Computed values

We ran r2SCAN+SOC on ZnY3N (Pmmm) and found that its mean atomic volume is 21.7 Å³ per atom.

We ran SevenNet-l3i5 (machine-learned potential) on tetragonal intermetallic BaRh₂Sn₂ (I4/mmm, tetragonal) (remark: without LO-TO splitting) and found that its ω_max(Γ) is 193 cm^-1.

We ran MACE-MPA-0 (machine-learned potential) on cubic intermetallic Mn₃Sn (Fm3̄m, cubic) (remark: not the ground state) and found that its lowest q = 0 optical phonon frequency ν_opt (minus sign if imaginary) is 117.0 cm^-1.

We ran r2SCAN+D3(BJ) on monoclinic Ga₂AlAs₂P (Cm, monoclinic) and found that its mean electronic dielectric constant ε∞ is 9.478 and its long-wavelength index of refraction (isotropic average) is 3.079.

We ran r²SCAN on trigonal Zr₄SSe₇ (P3m1, trigonal) (remark: doubtful: it includes the strain energy of another functional's geometry) and found that its formation energy is -1.61 eV atom⁻¹.

When orthorhombic IrBiTe (iridium bismuth telluride) (Pca2₁, orthorhombic) is calculated with optB88-vdW, the hole conductivity effective mass (directional harmonic mean) is 0.265 m₀.

When hexagonal GaBNAs (P6̄m2, hexagonal) is calculated with LC-ωPBE, the calculated energy band gap is 4.17 eV.

We ran r²SCAN on Ba2CoAgN (P4/mmm) and found that its DOS within ~0.4 eV of EF is 0.463 states/eV per atom.

We ran rSCAN on zinc blende CoN (under 12 GPa) and found that its mean atomic volume is 9.0 Å³ per atom.

When TiNbC2 (R3m) is calculated with HSE06, the DOS within ~0.2 eV of EF is 0.368 states/eV per atom, the average Fermi velocity is 4.195 10⁵ m/s, the polycrystalline shear modulus in the Voigt-Reuss-Hill approximation is 167.1 GPa, the Hill-averaged Young's modulus is 419.0 GPa, the elastic constant C11 is 519.5 GPa and the elastic constant C12 is 149.7 GPa.

We ran r²SCAN on tetragonal intermetallic Pd₂PtSn (P4/mmm, tetragonal) ((001) plane strained biaxially by -4.5%) and found that its lowest q = 0 optical phonon frequency ν_opt (minus sign if imaginary) is 76.20 cm^-1.

When cubic HgO (mercury oxide) (Pm3̄n, cubic) is calculated with AM05, the calculated energy band gap is 0.00 eV. Experimentally, HgO (Pnma) has a band gap of 1.9 eV (powder).